orthorhombic In3AlNSb3 (#25), (001) plane strained biaxially by -0.5%
functional: DFT (PBE)
lattice parameter a: 4.283 Å
cell length b: 4.334 Å
c-axis length: 12.35 Å
ρ: 5.436 g cm⁻³
average nearest-neighbor distance ⟨dNN⟩: 2.580 Å
minimum first-shell coordination distance d_min of In: 2.355 Å

Ni3Cu3Sn2 (R-3m)
functional: DFT (PBE)
lattice parameter a: 4.250 Å
c-axis length: 21.10 Å
ρ: 9.117 g cm⁻³
average nearest-neighbor distance ⟨dNN⟩: 2.590 Å

GeBi3SbTe7 (P3m1), -4.5% biaxial strain in the (0001) plane
functional: rev-vdW-DF2
lattice parameter a: 4.171 Å
c-axis length: 25.15 Å
ρ: 7.513 g cm⁻³
average nearest-neighbor distance ⟨dNN⟩: 3.020 Å
minimum first-shell coordination distance d_min of Bi: 3.037 Å
longest Bi–X distance (X = first-shell neighbor): 3.248 Å

orthorhombic Ga4AlP4As (#44)
functional: DFT (PBEsol)
lattice parameter a: 3.881 Å
cell length b: 3.882 Å
c-axis length: 27.40 Å
ρ: 4.060 g cm⁻³
average nearest-neighbor distance ⟨dNN⟩: 2.369 Å
minimum first-shell coordination distance d_min of Al: 2.369 Å

trigonal ScGe2SbTe5 (#156), (0001) plane strained biaxially by -2.4%
functional: rVV10
lattice parameter a: 4.181 Å
c-axis length: 17.62 Å
ρ: 5.913 g cm⁻³
average nearest-neighbor distance ⟨dNN⟩: 2.937 Å
minimum first-shell coordination distance d_min of Te: 2.903 Å
longest Te–X distance (X = first-shell neighbor): 3.152 Å

BiSb5Te9, isolated sheet, -1% in-plane uniaxial strain perpendicular to the shortest lattice vector
functional: DFT (PBE)
lattice parameter a: 4.339 Å
cell length b: 22.32 Å
average nearest-neighbor distance ⟨dNN⟩: 3.046 Å
thickness excluding van der Waals radii: 7.523 Å
minimum first-shell coordination distance d_min of Sb: 2.987 Å
longest Sb–X distance (X = first-shell neighbor): 3.227 Å

tetragonal ordered Zr0.5Ti0.5S2 (#115), under 8 GPa pressure
functional: DFT (PBEsol)
lattice parameter a: 4.182 Å
c-axis length: 6.016 Å
ρ: 4.219 g cm⁻³
average nearest-neighbor distance ⟨dNN⟩: 2.437 Å
minimum first-shell coordination distance d_min of Ti: 2.401 Å
longest Ti–X distance (X = first-shell neighbor): 2.401 Å

rhombohedral ordered PbS0.75Se0.25 (#166), ε_[0001] = -2.4%, uniaxial
functional: DFT (PBE)
lattice parameter a: 4.320 Å
c-axis length: 40.98 Å
ρ: 7.552 g cm⁻³
average nearest-neighbor distance ⟨dNN⟩: 3.013 Å
minimum first-shell coordination distance d_min of S: 3.002 Å
longest S–X distance (X = first-shell neighbor): 3.005 Å

CoPd (P4/mmm), spins alternating (001) planes
functional: DFT (PBE)
lattice parameter a: 2.699 Å
c-axis length: 3.671 Å
ρ: 10.27 g cm⁻³
average nearest-neighbor distance ⟨dNN⟩: 2.648 Å

hexagonal lanthanum oxide (#164), (0001) plane strained biaxially by +1.6%
functional: DFT (r2SCAN)
lattice parameter a: 3.994 Å
c-axis length: 5.994 Å
ρ: 6.534 g cm⁻³
average nearest-neighbor distance ⟨dNN⟩: 2.460 Å
minimum first-shell coordination distance d_min of La: 2.391 Å
longest La–X distance (X = first-shell neighbor): 2.735 Å
experiment: La2O3 (P-3m1 lanthanum oxide): a = 3.937, c = 6.132 Å (powder XRD); unstrained La2O3 (hexagonal, P-3m1): density 6.51 g/cm³ (X-ray)

monoclinic Pt3NiGeSi3 (#6), ε_[100] = +2%, uniaxial
functional: DFT (PBEsol)
lattice parameter a: 5.599 Å
cell length b: 3.533 Å
c-axis length: 5.878 Å
ρ: 11.44 g cm⁻³
average nearest-neighbor distance ⟨dNN⟩: 2.384 Å
minimum first-shell coordination distance d_min of Ge: 2.385 Å

Al8P7As (R3m), +1.5% biaxial strain in the (0001) plane
functional: DFT (PBE)
lattice parameter a: 3.971 Å
c-axis length: 76.11 Å
ρ: 2.433 g cm⁻³
average nearest-neighbor distance ⟨dNN⟩: 2.392 Å
minimum first-shell coordination distance d_min of As: 2.452 Å
longest As–X distance (X = first-shell neighbor): 2.476 Å